First-principles data

We ran DFT (PBEsol) on SrAl2 in P6/mmm (on the lattice of SrGa2) and found that its ΘD (elastic) is 359.6 K.

We ran DD-RSH-CAM on rhombohedral ordered Cd₀.₂₅Zn₀.₇₅Se₀.₇₅Te₀.₂₅ in #160 and found that its calculated band-gap energy is 2.0 eV.

We ran r2SCAN meta-GGA on tetragonal Pt₃AgCd₂ in #123 and found that its formation energy per atom is -0.2 eV atom⁻¹.

We ran r2SCAN meta-GGA on tetragonal LaMnGe in #129 (remark: doubtful: it relaxed to a cell whose proportions differ from the given one's by over 8%) and found that its density of states within about 0.2 eV of the Fermi energy is 0.466 states/eV per atom, its spin polarization P close to the Fermi level is -55.61 %, its largest atomic spin magnetic moment is 4.042 μ_B and its orbital moment of the most magnetic element is 0.006 μ_B. In the lab, it shows an ordered moment of 3.58 μB (for Mn, 2 K, neutron powder diffraction).

When cubic Nb₃Ru in #223 is calculated with HSE06 hybrid DFT, the density of states within about 0.2 eV of the Fermi energy is 0.556 states/eV per atom.

We ran PBEsol+DMFT on hexagonal TiCo₃B₂ in #191 and found that its largest lasting magnetic moment of any d shell in the paramagnetic regime is 0.218 μ_B, its largest instantaneous d-shell magnetic moment is 1.585 μ_B and its ratio of the quasiparticle effective mass to the band mass is 1.297.

When orthorhombic PtPdGe₂ in #31 is calculated with DFT (PBEsol), the atomic volume is 16 Å³ per atom.

When monoclinic C₁₄H₂₀AgF₁₂N₂O₂ in #13 is calculated with SevenNet-l3i5+D3(BJ) (machine-learned potential), the formation energy per atom is -0.7 eV atom⁻¹.

We ran evGW@r2SCAN on rhombohedral CaS₂C₂O₆F₆ in #148 ((0001) biaxial strain, ε = +2.4%) and found that its calculated minimum vertical band gap is 11.33 eV.

When trigonal Hf₂SnS₅Te in #156 (+4.5% (0001) biaxial strain, out-of-plane dimension fixed) is calculated with r2SCAN+D3(BJ), the strain energy is 43.19 meV/atom and the mean in-plane stress (negative in compression) is 5.995 GPa.

When hexagonal LuAu₂ in #191 (uniaxial [0001] strain of +1.2%) is calculated with r2SCAN+D4, the atomic volume is 20 Å³ per atom.

We ran PET-MAD-S 1.6 (machine-learned potential) on Rh3Zn in Imm2 (-1.5% biaxial strain in the (100) plane) and found that its atomic volume is 13 Å³ per atom.

When rhombohedral ordered Ga₀.₂₅Al₀.₇₅P₀.₇₅As₀.₂₅ in #160 is calculated with HISS+SOC, the calculated minimum vertical band gap is 2.224 eV and the reciprocal of the direction-averaged inverse hole effective mass is 0.308 m_0.

When rhombohedral BaIn₂O₄ in #166 (+5.4% shear deformation between [11̄00] and [112̄0]) is calculated with r2SCAN+D3(BJ), the calculated band-gap energy is 1.4 eV. When unstrained BaIn2O4 (monoclinic, P21/c) is measured, the band gap is 2.8 eV (powder, diffuse reflectance).

We ran r2SCAN meta-GGA on monoclinic Sc₄SbTe₃S in #8 and found that its atomic volume is 26 Å³ per atom.

We ran PBEsol+SOC on tetragonal europium diselenide (EuSe₂) in #139 and found that its magnetization M is 2.1 μB per atom. Experiment gives EuSe2 (tetragonal, I4/mcm) a saturation moment per atom of 2.333 μB (single crystal, in a saturating field, 2 K, isothermal magnetisation).

When cubic Sc₂IrCu in #225 is calculated with vdW-DF3-opt1, the formation energy per atom is -0.7 eV atom⁻¹.

When Cu7Ag2 in P-31m is calculated with r2SCAN+SOC, the calculated band-gap energy is 0.0 eV.

We ran HSE06 hybrid DFT on tetragonal Li₂MnSiSe₄ in #121 ((001) biaxial strain, ε = +2.25%) and found that its largest atomic spin magnetic moment is 4.529 μ_B, its strain energy is 4.461 meV/atom and its mean in-plane stress (negative in compression) is 1.334 GPa.

We ran r2SCAN meta-GGA on Cs5CoSO2 in P4/mmm (remark: doubtful) and found that its electron band mass is 0.69 m_0.

We ran DFT (PBEsol) on orthorhombic ordered Ba₀.₂₅Sr₀.₇₅O₂ in #25 (+2.25% shear deformation between [001] and [100]) and found that its absorption edge at α = 10 μm⁻¹ is 5.431 eV, its R at 589 nm is 8.646 %, its refractive index at a wavelength of 589 nm is 1.833, its Im(ñ) at 589 nm is 0.000, its refractive index at a wavelength of 193 nm is 2.176 and its Im(ñ) at 193 nm is 0.322.

We ran GW (G0W0 from PBE) on MgSnO3 in P4mm and found that its calculated minimum vertical band gap is 2.722 eV.

We ran DFT (PBEsol) on CaTiN2O8 in P-3 and found that its ΘD (elastic) is 559.3 K.

When monoclinic Ru₄Ag₂CuNi₅ in #8 (Cm-ordered, unlike-pair fraction 33%) is calculated with DFT (PBEsol), the formation energy per atom is 0.4 eV atom⁻¹.